Simulation summary

Task: estimate the PBE+D3(BJ) result for AlBAsSb [R3m].
Answer: volume 20.7 Å³ per atom

Task: estimate the PBEsol+U result for CuAlAsCl [R3m] (+2.4% biaxial strain in the (0001) plane).
Answer: volume 22.0 Å³ per atom

Q: What does PET-MAD-S 1.6 (machine-learned potential) give for Mg3SeTe2 [P3m1]?
A: The volume is 31.1 Å³ per atom.

Q: What does PBE+U give for AuNiF3 [R-3]?
A: The volume is 14.1 Å³ per atom.

Task: estimate the DFT (PBEsol) result for La2Al3In [Pmm2].
Answer: volume 24.3 Å³ per atom

Task: estimate the DFT (PBEsol) result for LaPd2Ge2 [I4/mmm] (+1% uniaxial strain along [100]).
Answer: volume 19.1 Å³ per atom

Task: estimate the EAM (force field) result for AlCu3 [Pmm2] (remark: doubtful: it relaxed to a cell whose proportions differ from the given one's by over 8%).
Answer: volume 13.1 Å³ per atom

Task: estimate the PET-MAD-S 1.6 (machine-learned potential) result for Ta2NbN3 [P-62m] (-1.5% biaxial strain in the (0001) plane).
Answer: volume 10.5 Å³ per atom

Task: estimate the PBE+D3(BJ) result for NbMoS4 [P-3m1] (-0.8% biaxial strain in the (0001) plane).
Answer: volume 17.7 Å³ per atom

Q: What does EAM (force field) give for Zr2Ti2CoPt [C2/m] (+2% biaxial strain in the (100) plane)?
A: The volume is 17.9 Å³ per atom.

Task: estimate the revTPSS result for PtSi [F-43m].
Answer: volume 19.4 Å³ per atom
When PtSi (Pnma) is measured, the volume is 14.79 Å³/atom (diffraction).

Q: What does DFT (PBEsol) give for 8H-ZnS [P63mc] (at 6 GPa)?
A: The volume is 18.0 Å³ per atom.
Measurements on ZnS (8-layer polytype, P63mc) at ambient pressure find a volume of 19.71 Å³/atom (diffraction).